Calculated properties

ordered Hf$_{0.25}$Zr$_{0.75}$Se$_{2}$ (P$\bar{3}$m1, No. 164), ε$_{biax}$ = +1.5% in the (0001) plane, all other strains zero | HSEsol | calculated smallest direct gap: 0.844 eV
ordered Mg$_{3}$Sb$_{1.5}$As$_{0.5}$ (R$\bar{3}$m, No. 166), at a pressure of 4 GPa | PBEsol+D3(BJ) (remark: doubtful: the gap is so narrow that the bands may be crossed or inverted) | calculated smallest direct gap: 0.251 eV
ceria (CeO2) (Fm-3m), +0.5% biaxial strain in the (001) plane | HSE06 | calculated smallest direct gap: 3.703 eV; vs measured: unstrained CeO2 (cubic fluorite, Fm-3m): smallest direct gap = 3.27 eV (powder, UV-vis absorption)
Mo2SSe3, sheet, +0.75% biaxial strain in its plane | rSCAN | calculated smallest direct gap: 1.491 eV